Simulation summary

DFT-PBEsol run on Ruddlesden-Popper Sr2TiO4 (I4/mmm), +3% shear strain between [100] and [001] (remark: without LO-TO splitting) finished: highest zone-center phonon frequency = 558 cm-1; vs experiment: unstrained Sr2TiO4 (I4/mmm): highest zone-centre phonon 578 cm⁻¹ (powder, Raman)
DFT-PBEsol run on RbTaSICl3 (P1) finished: static dielectric constant = 7.7